Simulation summary

formula & symmetry & observed & functional & bulk modulus [GPa] \\
\hline
CuPd$_2$Mg$_6$ & P-3m1, No. 164 & - & PET-MAD-S 1.6 (machine-learned potential) & 62 \\
Zr2PbO2 & I4/mmm & - & DFT (PBEsol) & 133 \\
Ta$_2$Zr$_2$Mg$_5$ & Immm, No. 71 & - & PET-OMAD-S (machine-learned potential) & 60 \\
Sc2InN3 & I4/mmm & - & DFT (PBEsol) & 199 \\
W$_4$Ta$_3$N$_7$ & P-6m2, No. 187 & - & PET-MAD-S 1.6 (machine-learned potential) & 296 \\
Al$_2$In$_2$PSb$_2$As & Cmm2, No. 35 & - & HSE06 hybrid DFT & 60 \\
NiBe$_6$O$_8$ & Fm-3m, No. 225 & - & HSE12 & 235 \\
TaWMo2P4 & P3m1 & - & PET-OMat-S (machine-learned potential) & 212 \\
La$_4$PoTe$_3$ & Pm-3m, No. 221 & - & DFT (PBEsol) & 60 \\
HfGeO4 & I41/amd & HfGeO4 (I41/a): bulk modulus 242 GPa (high-pressure angle-dispersive powder X-ray diffraction) & SevenNet-l3i5 (machine-learned potential) & 203 \\
Cu$_2$LaF$_6$ & C2/m, No. 12 & - & SevenNet-l3i5 (machine-learned potential) & 47 \\
Cu$_4$Ni$_2$Pt & R3m, No. 160 & - & EAM (force field) & 140 \\
Ni9PbGe2 & P-3m1 & - & DFT (PBEsol) & 200 \\
CoIr$_3$Ni$_3$Ru$_5$ & Imm2, No. 44 & - & PET-OMat-S (machine-learned potential) & 258 \\
Co$_6$Nb$_4$Ta$_3$ & R-3m, No. 166 & - & PET-OMat-S (machine-learned potential) & 196 \\
SnRh$_2$Ca$_2$SiN$_2$ & P2$_1$/m, No. 11 & - & PET-OMAD-S (machine-learned potential) & 93 \\
PbBeMgGeP$_4$ & I-4, No. 82 & - & r2SCAN meta-GGA & 71 \\
SbAsN2O2 & P1 & - & r2SCAN meta-GGA & 32 \\
InPt$_2$MgBa & I-4m2, No. 119 & - & PET-OMat-S (machine-learned potential) & 70 \\
Zn$_2$Si$_2$PAs$_3$ & C2, No. 5 & - & DFT (PBEsol) & 80 \\
InS$_2$ & C2/m, No. 12 & - & r2SCAN+D3(BJ) & 37 \\
Ga$_2$NiRh$_3$ & P-3m1, No. 164 & - & MACE-MPA-0 (machine-learned potential) & 199 \\
CdHg5Te6 & P31m & - & Stillinger-Weber (force field) & 42 \\
wurtzite HgTe & P63mc & HgTe (F-43m): bulk modulus 42.2 GPa (quoted from Landolt-Börnstein) & PET-OMAD-S (machine-learned potential) & 38 \\